Benchmark for C18H8S4 (P21/c)

Volume. Calculations give 11.61 Å³/atom with r2SCAN+D3(BJ), 11.59 Å³/atom with rVV10, 11.19 Å³/atom with SevenNet-0+D3(BJ) (machine-learned potential) and 12.1 Å³/atom with HSE06+D3. Experiment gives 12.03 Å³/atom (296 K, diffraction) and 11.50 Å³/atom (296 K, diffraction).